Calculated properties

W₃MoS₂Se₆ [Pm], neutral molybdenum-on-tungsten antisite defect (site 2 of 3), 24-atom simulation cell / PBE+D3(BJ) / computed maximum bandgap in the neighbourhood of the Fermi energy 0.784 eV / computed HOMO-LUMO energy gap ΔEHL 0.784 eV
ZrO2 [Pca21], N substituting for O (3-fold site), 1 in 16 / r²SCAN / computed maximum bandgap in the neighbourhood of the Fermi energy 2.206 eV / computed HOMO-LUMO energy gap ΔEHL 1.657 eV [expt.: undoped ZrO2 (phase not stated): band gap = 5.8 eV]
Cd₅SeTe₄ [Cm], neutral tellurium self-interstitial, 30-atom simulation cell / PBE0@PBE / computed maximum bandgap in the neighbourhood of the Fermi energy 2.065 eV / computed HOMO-LUMO energy gap ΔEHL 2.065 eV [expt.: undoped Cd5SeTe4 (alloy, F-43m): band gap = 1.43 eV (photoluminescence)]
tausonite (SrTiO₃) / optB86b-vdW / computed maximum bandgap in the neighbourhood of the Fermi energy 1.817 eV / computed HOMO-LUMO energy gap ΔEHL 1.817 eV [expt.: band gap = 3.2 eV (cubic perovskite)]
K₂Sb₂HfS₆ [P3̄], neutral sulfur self-interstitial, 33-atom simulation cell / HSE / computed maximum bandgap in the neighbourhood of the Fermi energy 2.344 eV / computed HOMO-LUMO energy gap ΔEHL 2.344 eV
M'-YTaO₄ [P2/c], neutral tantalum vacancy, 24-atom simulation cell / AM05 / computed maximum bandgap in the neighbourhood of the Fermi energy 3.172 eV / computed HOMO-LUMO energy gap ΔEHL 0.000 eV [expt.: YTaO4 (P2/c): optical gap = 5.1 eV (at an unstated temperature, from absorption and luminescence, on a powder)]
InGaZnO₄ [R3m] / HSE06@PBE / computed maximum bandgap in the neighbourhood of the Fermi energy 3.267 eV / computed HOMO-LUMO energy gap ΔEHL 3.267 eV [expt.: InGaZnO4 (phase not stated): band gap = 3.4 eV]
Hf₃ZrO₈ [Pmm2], neutral oxygen vacancy (site 3 of 6), 24-atom simulation cell / GGA-PBEsol / computed maximum bandgap in the neighbourhood of the Fermi energy 2.551 eV / computed HOMO-LUMO energy gap ΔEHL 1.051 eV